Within vdW-DF2, Ta$_2$VFe$_3$ (No. 166) (+1.5% (0001) biaxial strain) is found to have a theoretical E$_g$ of 0.00 eV.
Within hybrid DFT (HSE06), Fe$_6$PtNi$_2$ (No. 164) is found to have an electronic DOS in a window of about ±0.2 eV centered on the Fermi energy of 0.358 states/eV per atom, a spin polarisation near the Fermi level of -38.47 % and a largest on-site spin moment of 3.336 μ_B.
ScTiP2 (R-3m) was studied in N12 (remark: without LO-TO splitting), where its highest phonon wavenumber at q = 0 (without LO–TO splitting) equals 405 cm^-1.
Within HSE06@PBE, Ba$_2$BiTaO$_6$ (No. 25) (uniaxial [010] strain of -3%, laterally clamped) is found to have a theoretical minimum direct band gap of 3.396 eV. In the lab, Ba2BiTaO6 (R-3) shows a band gap of 3.2 eV (film, 40 nm, optical absorption).
Ni$_2$PdSn$_2$ (No. 156) (+1% (0001) biaxial strain) was studied in hybrid DFT (HSE06), where its theoretical E$_g$ equals 0.00 eV.
ordered BeZnTe$_{0.5}$S$_{1.5}$ (No. 8) was studied in hybrid DFT (HSE06), where its V/N equals 19.1 A^3/atom.
Within DFT (PBEsol), Cs2SrBe2F8 (R-3m) is found to have a formation enthalpy of -3.28 eV/atom.
Co$_2$Pt$_3$Ni$_2$ (No. 107) (ε_[110] = +1.2%, uniaxial) was studied in EAM (force field), where its energy difference ΔE with respect to the unstrained lattice equals 0.552 meV per atom and its longitudinal stress in uniaxial tension (+) or compression (−) equals 1.179 GPa.
C3H6O (P21/c) (at 3 GPa) was studied in PBE0-1/3, where its theoretical minimum direct band gap equals 6.903 eV.
Within PBEsol+DMFT, ZrRuFeAl (F-43m) is found to have a largest screened d-shell local moment in the paramagnetic phase of 0.690 μ_B, a maximum short-time (τ = 0) d-shell moment of 1.823 μ_B and a QP mass enhancement of 1.549.
Within DFT (PBEsol), Ta5VAu2 (P-4m2) is found to have a V/N of 16.9 A^3/atom.
Within PBEsol+DMFT, Co$_2$B (No. 140) is found to have a largest screened d-shell local moment in the paramagnetic phase of 0.456 μ_B, a maximum short-time (τ = 0) d-shell moment of 1.493 μ_B and a QP mass enhancement of 1.772.
Pd$_4$Ag$_2$ZnGa (No. 123) (same cell size and shape as Pd$_4$Ag$_2$ZnHg) was studied in r2SCAN+SOC, where its electronic DOS in a window of about ±0.2 eV centered on the Fermi energy equals 0.284 states/eV per atom.
Within hybrid DFT (HSE06), Ti$_5$Mg$_3$ (No. 65) is found to have an electronic DOS in a window of about ±0.2 eV centered on the Fermi energy of 0.923 states/eV per atom.
Within hybrid DFT (HSE06), ordered BeZnS$_{0.5}$Te$_{1.5}$ (No. 160) (strained +1.12% in shear between [11$\bar{2}$0] and [0001]) is found to have a theoretical E$_g$ of 1.68 eV.
Fe$_3$CoPt$_2$ (No. 12) was studied in AM05+SOC, where its electronic DOS in a window of about ±0.2 eV centered on the Fermi energy equals 0.961 states/eV per atom, its largest on-site spin moment equals 2.694 μ_B and its maximum absolute local orbital moment equals 0.078 μ_B.
Fe$_2$B (No. 140) (external pressure of 4.5 GPa) was studied in DFT (LDA), where its theoretical E$_g$ equals 0.00 eV. As measured, Fe2B (I4/mcm) at ambient pressure has a band gap of 0 eV (a metal, no gap).
Within hybrid DFT (HSE06), Fe3CoPtNi7 (Pmmm) (-1% biaxial strain in the (001) plane) is found to have a V/N of 11.6 A^3/atom.
Within hybrid DFT (HSE06), Sr2SnO4 (P42/ncm) (-0.5% uniaxial strain along [001]) is found to have a theoretical E$_g$ of 4.63 eV. In the lab, unstrained Sr2SnO4 (Cmce) shows an optical gap of 4.6 eV (roughly, at an unstated temperature, by optical absorption).
Within Stillinger-Weber (force field), Zn4S2SeTe (Pm) (-0.8% biaxial strain in the (001) plane) is found to have a V/N of 22.7 A^3/atom.
Within hybrid DFT (HSE06), NiP2 (Pa-3) (on the lattice of PtP2) is found to have a theoretical E$_g$ of 0.00 eV. Experimentally, unstrained NiP2 (monoclinic, C2/c) has a band gap of 0.5 eV (polycrystal, thermal gap extrapolated to 0 K, resistivity vs temperature).
β-NaC$_2$N$_3$ was studied in DFT (PBEsol), where its V/N equals 14.0 A^3/atom. Experiment gives NaC2N3 (P21/c) a volume of 12.49 Å³/atom (295 K, diffraction).
Within DFT (PBEsol), ZnWO4 (P2/c) is found to have a V/N of 11.0 A^3/atom. In the lab, ZnWO4 (P2/c) shows a volume of 11.03 Å³/atom (diffraction).
Within EAM (force field), A15 Zr$_3$Au (No. 223) (-1.5% (111) biaxial strain) is found to have an energy difference ΔE with respect to the unstrained lattice of 0.577 meV per atom and a mean in-plane normal stress in the tension-positive convention of -0.314 GPa.
Within MS0, CoAu$_7$Si$_2$ (No. 139) (remark: doubtful: the run may have ended in a false, metastable or unconverged electronic or spin state) is found to have a net spin moment of 0.21 μ_B/atom.
Y3O2 (R-3m) was studied in DFT (PBEsol), where its elastic stiffness c44 equals 42.49 GPa, its Voigt-Reuss-Hill Poisson ratio ν$_{VRH}$ equals 0.282, its longitudinal sound speed in the polycrystalline material equals 5.487 km s⁻¹, its isotropic aggregate V$_S$ equals 3.021 km s⁻¹ and its Debye temperature (elastic) equals 387.6 K.
Ir$_8$Ni (No. 139) (ε_[100] = +1.5%, uniaxial) was studied in PET-OMat-S (machine-learned potential), where its V/N equals 14.3 A^3/atom.
Within mBEEF, FePd$_4$Au (No. 47) (parallel magnetic moments) is found to have a net spin moment of 0.73 μ_B/atom.
Within r2SCAN+rVV10, Bi$_3$SbTe$_6$ (No. 166) (ordering with R$\bar{3}$m symmetry, 0% of pairs unlike) is found to have a V/N of 34.6 A^3/atom.
Within PET-OMat-S (machine-learned potential), ordered Mg$_{0.25}$Zn$_{0.75}$Te (No. 215) is found to have a polycrystalline shear modulus in the Voigt-Reuss-Hill approximation of 18.13 GPa, a VRH Young's modulus of 47.28 GPa, an elastic stiffness c11 of 55.57 GPa, an elastic stiffness c12 of 32.54 GPa, an elastic stiffness c44 of 24.57 GPa and a Voigt-Reuss-Hill Poisson ratio ν$_{VRH}$ of 0.304.
Within DFT (r2SCAN), PtPd$_2$NiGe$_4$ (No. 6) (ε_[001] = +4.5%, uniaxial) is found to have a largest Ge–ligand distance in the first coordination shell of 2.860 Å and an avg. transverse strain ε$_T$ of -1.445 %.
Mo$_2$VTe$_4$ (No. 2) was studied in DFT (PBEsol), where its theoretical E$_g$ equals 0.00 eV.